DFT results

formula; symmetry; system; observed; theory; remark; highest Γ-point phonon frequency [cm⁻¹]
Ga2CuZr; P4/nmm; -; -; MACE-MPA-0 (machine-learned potential); without LO-TO splitting; 216
TlCs3F4; R3m; -; -; optB88-vdW; without LO-TO splitting; 177
hexagonal-diamond germanium; P6_3/mmc; uniaxial [1-100] strain of +2%; unstrained Ge (4-layer polytype, P63/mmc): highest zone-centre phonon 299 cm⁻¹ (powder, Raman); vdW-DF3-opt2; without LO-TO splitting; 283
WGe2 (tungsten digermanide); I4/mmm; -; -; optB88-vdW; without LO-TO splitting; 250
zinc-blende BeSe; F-43m; +1.2% biaxial strain in the (111) plane; BeSe (F-43m): highest zone-centre phonon 501 cm⁻¹ (film, Raman scattering); GFN1-xTB (tight binding); without LO-TO splitting; 547
PtK2Se2; Immm; under +2.25% shear between [100] and [010]; -; DFT (r2SCAN); without LO-TO splitting; 216
AlSc2N3; Immm; P = 10 GPa; -; DFT (PBEsol); without LO-TO splitting; 656
Na2FrAsO4; I-42m; -; -; r2SCAN+D3(BJ); without LO-TO splitting; 794
NbCuNi6; Cmmm; at 8 GPa; -; hybrid DFT (HSE06); without LO-TO splitting; 291
TiZrZn2O6; R3; -; -; DFT (r2SCAN); without LO-TO splitting; 756
CaNiAlSi2; I-4m2; on the lattice of CaPdAlSi2; -; DFT (r2SCAN); without LO-TO splitting; 392
epsilon-FeSi-type nickel monosilicide; -; uniaxial [111] strain of +1.2%; NiSi (Pnma): highest zone-centre phonon 398 cm⁻¹ (film, Raman scattering at room temperature); DFT (r2SCAN); without LO-TO splitting; 387
WTiSc; Imma; -; -; DFT (PBEsol); without LO-TO splitting; 286
Mg2YSi2; P4/mmm; -0.8% biaxial strain in the (001) plane; -; DFT (PBEsol); without LO-TO splitting; 481
Li6As2O6SeS; R3; -; -; MACE-MPA-0 (machine-learned potential); "doubtful: it relaxed to a cell whose proportions differ from the given one's by over 8%; without LO-TO splitting"; 957
Ru2DyP2; I4/mmm; -; -; DFT (PBEsol); without LO-TO splitting; 426
InGa3BBi5; R3m; -; -; PET-OMat-S (machine-learned potential); without LO-TO splitting; 439
SrCaSn2N4; P4mm; -; -; r2SCAN+D3(BJ)-ATM; without LO-TO splitting; 715
SnPdTe; F-43m; -; -; hybrid DFT (HSE06); without LO-TO splitting; 104
SrMgGa2; Fm-3m; -; -; MACE-MPA-0 (machine-learned potential); without LO-TO splitting; 159
MgZnSc4O8; R3m; -; -; DFT (r2SCAN); without LO-TO splitting; 683
CdSiBi2; I-42d; +1% uniaxial strain along [100]; -; DFT (r2SCAN); without LO-TO splitting; 296
NaAsSe2; R-3m; -; -; DFT (LDA); without LO-TO splitting; 232
GaAl3V4Zr4; Amm2; -; -; DFT (r2SCAN); without LO-TO splitting; 366